Computed values

WReO6 (space group No. 123) | PET-OMat-S (machine-learned potential) | c44 83.89 GPa
NaPdPSe4 (space group No. 140) | PET-OMAD-S (machine-learned potential) | c44 5.39 GPa
Hf3Co3Ge2Si (space group P-62m) | PET-OMat-S (machine-learned potential) | c44 113.2 GPa | ν_H 0.293 | isotropic aggregate V_P 5.033 km/s | transverse elastic wave velocity in the polycrystal 2.721 km/s | elastic Debye temperature θ_D 367.2 K
rock-salt ZrN (space group Fm-3m) | LDA | c44 125.4 GPa | ν_H 0.257 | isotropic aggregate V_P 8.206 km/s | transverse elastic wave velocity in the polycrystal 4.691 km/s | elastic Debye temperature θ_D 684.0 K [experiment: C44 138 GPa (rock salt), Poisson's ratio 0.26, Debye temperature 515 K (B1, calorimetric, computed per mole of metal atoms only, low-temperature specific heat)]